Computed values

According to DFT-PBEsol, Mn3Pt5 (P4/mmm) (remark: not the ground state) has a lowest ω_opt(Γ) (< 0 if imaginary) of 47.84 cm⁻¹. According to DFT-PBEsol, MgGa2Se2S2 (C2) (on the lattice of MgAl2Se2S2) has a bulk modulus B_0 of 42 GPa. At the DFT-PBEsol level, Tl2HgSnS4 (C2) (constrained to the Cs2HgSnS4 lattice) (remark: doubtful) shows a conduction-band effective mass of 0.52 m0. According to WC, AuAg6 (R-3m) (pressure: 2.5 GPa) has a D(E) averaged from about 0.2 eV below to about 0.2 eV above E_F of 0.279 states/eV per atom. According to DFT (LDA), rock-salt GeS (Fm-3m) has an E_f of -0.37 eV/atom. Measurements on GeS (Pnma) find a formation enthalpy of -69 kJ/mol (298 K). At the DFT-PBEsol level, Pb2MgReO6 (Fm-3m) shows a D(E) averaged from about 0.2 eV below to about 0.2 eV above E_F of 0.366 states/eV per atom. At the vdW-DF3-opt2 level, GaInAs2 (Pmc21) shows a calculated electronic band gap of 0.00 eV. Experimentally, Ga0.5In0.5As (alloy, F-43m) has a band gap of 0.72 eV (polycrystal, 300 K, direct, n = 5e16 to 2.5e18 cm-3, photoconductivity). According to DFT-r2SCAN, GaAl6NAs6 (Cm) (-2.4% uniaxial strain along [100]) has a conduction-band effective mass of 0.19 m0. At the DD-r²SCANH level, Te2SeSO8 (Cm) (-0.8% uniaxial strain along [100]) shows a calculated electronic band gap of 5.04 eV. According to PET-MAD-S 1.6 (machine-learned potential), VMo2NbO8 (P2/m) has a G_VRH of 114.3 GPa, a Young's modulus E in the Hill approximation of 294.8 GPa, a ν_VRH of 0.290, a speed of sound (longitudinal, polycrystalline) of 8.070 km s⁻¹, an aggregate shear-wave velocity V_S of 4.389 km s⁻¹ and a Debye temperature from elastic wave velocities of 659.2 K. At the MS1 level, MoSeTe (Pm) (ε_biax = -0.5% in the (001) plane) shows a calculated electronic band gap of 0.00 eV. According to OFR2, Rb2PdPtO4 (Amm2) (ε_biax = -1.2% in the (100) plane) has a D(E) averaged from about 0.2 eV below to about 0.2 eV above E_F of 0.755 states/eV per atom. According to DFT-r2SCAN, Bi2RuTiO6 (C2/m) (pressure: 16 GPa) has a volume per atom of 11.6 Å³/atom. According to PBEsol+SOC, Fe2Ir4GaAl (P4/mmm) has a net magnetization of 1.05 Bohr magnetons per atom. According to DFT-HSE06, LaAsO4 (I41/amd) (ε_biax = -2% in the (001) plane) has a calculated minimum direct energy gap of 6.199 eV and an average in-plane normal stress (+ tensile, − compressive) of -3.718 GPa. At the rSCAN level, CdSc2Zr (P4/mmm) (+2.25% biaxial strain in the (001) plane) shows a D(E) averaged from about 0.2 eV below to about 0.2 eV above E_F of 0.914 states/eV per atom and a mean Fermi speed of 2.535 10⁵ m/s. According to DFT (LDA), Bi6S2Te7 (C2/m) has a calculated electronic band gap of 0.31 eV. At the WC level, CaSb (P63/mmc) (ε_biax = +4.5% in the (0001) plane) (remark: doubtful: the k-mesh, or the interpolation on it, may be too coarse) shows a volume per atom of 33.6 Å³/atom. At the DFT-HSE06 level, TaMnSe5 (P21/m) (+0.75% uniaxial strain parallel to [010]) (remark: not the ground state) shows a net magnetization of 0.56 Bohr magnetons per atom. According to r²SCAN+rVV10, V2MnPd9 (P4/mmm) (constrained to the Nb2MnPd9 lattice) has a net magnetization of 0.59 Bohr magnetons per atom. According to DFT-PBEsol, TiAl2 (P6422) has a volume per atom of 16.5 Å³/atom. Measurements on TiAl2 (Cmmm) find a volume of 16.09 Å³/atom (diffraction). At the DFT-r2SCAN level, WCoPt2 (P4/mmm) (remark: not the ground state) shows a net magnetization of 0.55 Bohr magnetons per atom. According to PET-OMAD-S (machine-learned potential), Bi3SbSe3 (P21/m) has a volume per atom of 31.6 Å³/atom. At the HISS level, Ta3NbRu2 (P-1) shows a calculated electronic band gap of 0.00 eV. According to DFT-PBEsol, CuBiO2 (P63/mmc) has a conduction-band effective mass of 0.39 m0. According to DFT-r2SCAN, Ti3VC4 (Cmmm) has a D(E) averaged from about 0.2 eV below to about 0.2 eV above E_F of 0.300 states/eV per atom. At the AM05 level, Lu2Cu2SrPbTe6 (Amm2) shows a volume per atom of 27.6 Å³/atom. At the rSCAN level, Al2GaP2As (Imm2) shows a calculated minimum direct energy gap of 1.977 eV. According to rSCAN, RuZrNbN2 (R3m) (-3% uniaxial strain along [0001], other dimensions held) has a D(E) averaged from about 0.2 eV below to about 0.2 eV above E_F of 0.571 states/eV per atom. At the DFT-PBEsol level, InAl3SbAs3 (P3m1) shows a conduction-band effective mass of 0.08 m0. According to Hartree-Fock, Ba2UNiO6 (Fm-3m) has a net magnetization of 0.20 Bohr magnetons per atom. At the DFT-r2SCAN level, Sb4Te3 (R-3m) (-4.5% uniaxial strain parallel to [11-20]) shows a volume per atom of 33.3 Å³/atom.